Simulation summary

GGA-PBEsol gives wurtzite MgSe [P6₃mc, #186] (+1% biaxial strain in the (0001) plane) a volume of 26.4 Å3/atom.

SCAN predicts that SbBN₂ [P4̄m2, #115] has a volume of 10.4 Å3/atom.

PET-OMAD-S (machine-learned potential) predicts that ordered Sc₀.₅In₀.₅N [R3m, #160] has a volume of 14.8 Å3/atom.

GGA-PBE predicts that α-Ta₂C [P3̄m1, #164] has a volume of 14.0 Å3/atom. As measured, it has a volume of 13.77 Å³/atom (293 K, diffraction).

GGA-PBEsol predicts that Ti₂Li [I4/mmm, #139] has a volume of 17.8 Å3/atom.

r2SCAN+D4 predicts that rock-salt RbBr has a volume of 41.1 Å3/atom. As measured, RbBr (Fm-3m) has a volume of 40.65 Å³/atom (diffraction).

MACE-MPA-0 (machine-learned potential) predicts that zinc-blende ZnS [F4̄3m, #216] has a volume of 20.2 Å3/atom. When it is measured, the volume is 19.78 Å³/atom (diffraction).

GGA-PBE predicts that ordered Rb₀.₇₅K₀.₂₅I [Pm3̄m, #221] has a volume of 51.4 Å3/atom.

GGA-PBEsol predicts that δ-Pd₂Al₃ has a volume of 15.8 Å3/atom.

MACE-MPA-0 (machine-learned potential) predicts that TiVGe2 [P4/mmm] has a volume of 16.2 Å3/atom.

GFN1-xTB (tight binding) gives fcc Rh a volume of 14.3 Å3/atom. Measurements on Rh (Fm-3m) find a volume of 13.75 Å³/atom (diffraction).

PET-OMat-S (machine-learned potential) gives ZrWSi [P3m1] a volume of 18.3 Å3/atom.

LAK predicts that CsCl-type RhIn [Pm3̄m, #221] has a volume of 17.4 Å3/atom. Experiment gives it a volume of 16.32 Å³/atom (diffraction).

optB86b-vdW predicts that Os [P6₃/mmc, #194] (-0.8% biaxial strain in the (0001) plane) has a volume of 14.0 Å3/atom. In the lab, unstrained Os (P63/mmc) shows a volume of 13.98 Å³/atom (diffraction).

PBE+D3 predicts that B2 AuZn [Pm3̄m, #221] (+1% uniaxial strain along [111]) has a volume of 15.9 Å3/atom. When unstrained AuZn (Pm-3m) is measured, the volume is 16.23 Å³/atom (diffraction).

GGA-PBEsol predicts that bcc V (at 4 GPa) has a volume of 12.7 Å3/atom. As measured, V (Im-3m) at ambient pressure has a volume of 13.73 Å³/atom (diffraction).

GGA-PBEsol gives TaSiC2 [R-3m] a volume of 9.7 Å3/atom.

rSCAN predicts that AlB2-type YB₂ has a volume of 12.1 Å3/atom. Experiment gives it a volume of 12.12 Å³/atom (diffraction).

GGA-PBEsol predicts that fcc Ag (at 3 GPa) has a volume of 16.3 Å3/atom. Measurements on Ag (Fm-3m) at ambient pressure find a volume of 17.06 Å³/atom (diffraction).

GGA-PBEsol gives D019 Ti₃In a volume of 17.5 Å3/atom.

GGA-PBEsol predicts that YAl₂Si₂ [P3̄m1, #164] has a volume of 19.6 Å3/atom. Experimentally, it has a volume of 20.06 Å³/atom (diffraction).

PET-OMat-S (machine-learned potential) gives rock-salt NaCl [Fm-3m] a volume of 23.1 Å3/atom. When NaCl (Fm-3m) is measured, the volume is 22.42 Å³/atom (295 K, diffraction).

DFT-LDA gives γ-CuTi-type ZrAg (+2.4% uniaxial strain along [110]) a volume of 19.1 Å3/atom. As measured, unstrained ZrAg (P4/nmm) has a volume of 19.85 Å³/atom (diffraction).

GGA-PBEsol gives SrGaSiH [P3m1, #156] a volume of 18.1 Å3/atom. In experiments on it, the volume is 19.00 Å³/atom (diffraction).